formula & symmetry & system & method & remark & result & experiment \\
\hline
F$_{2}$Hf$_{2}$NbO$_{8}$V & Cm, no. 8 & - & MACE-MPA-0 (machine-learned potential) & doubtful: it relaxed to a cell whose proportions differ from the given one's by over 8% & V/N 17.6 Å^3/atom & - \\
MgPb3Sn2Se6 & P3m1 & +1% uniaxial strain along [11-20] & SevenNet-l3i5 (machine-learned potential) & - & V/N 27.9 Å^3/atom & - \\
HgInSb & C2/m & - & DFT-r2SCAN & - & V/N 27.4 Å^3/atom & - \\
CoRu$_{3}$Si$_{5}$W & P4mm, no. 99 & - & DFT-r2SCAN & - & V/N 12.3 Å^3/atom & - \\
orthorhombic barium disilicide & Pnma, no. 62 & - & B3LYP & - & V/N 31.0 Å^3/atom & volume 29.03 Å³/atom (diffraction) \\
WPO4F & C2/c & +2% biaxial strain in the (001) plane & DFT-r2SCAN & - & ε$_{zz}$ (z normal to the (001) plane) -1.297 % & - \\
CsKZnPb & Ama2 & - & DFT-HSE06 & - & calculated band gap 0.52 eV & - \\
Cd$_{2}$GeLa$_{2}$ & Cmcm, no. 63 & - & DFT-r2SCAN & - & cell parameter a 4.302 angstrom; length of lattice vector b 28.55 angstrom; c-axis lattice parameter 4.628 angstrom; D$_{calc}$ 6.723 g/cm3; average nearest-neighbor distance 2.957 angstrom; shortest Cd–X distance (X in the first shell) 2.728 angstrom & - \\
Ti5Co4Ag & P4/mmm & - & EAM (force field) & doubtful: it relaxed to a cell whose proportions differ from the given one's by over 8% & V/N 14.9 Å^3/atom & - \\
IrTaTi$_{2}$ & P4$_{2}$/mmc, no. 131 & - & BEEF-vdW & - & formation energy per atom -0.53 eV/atom & - \\
ordered Mg$_{0.25}$Zn$_{0.75}$S$_{0.25}$Se$_{0.75}$ & P3m1, no. 156 & - & PET-OMat-S (machine-learned potential) & - & V/N 23.6 Å^3/atom & - \\
BaRh$_{2}$Sb$_{2}$ & I4/mmm, no. 139 & - & PET-MAD-S 1.6 (machine-learned potential) & - & formation energy per atom -0.78 eV/atom & - \\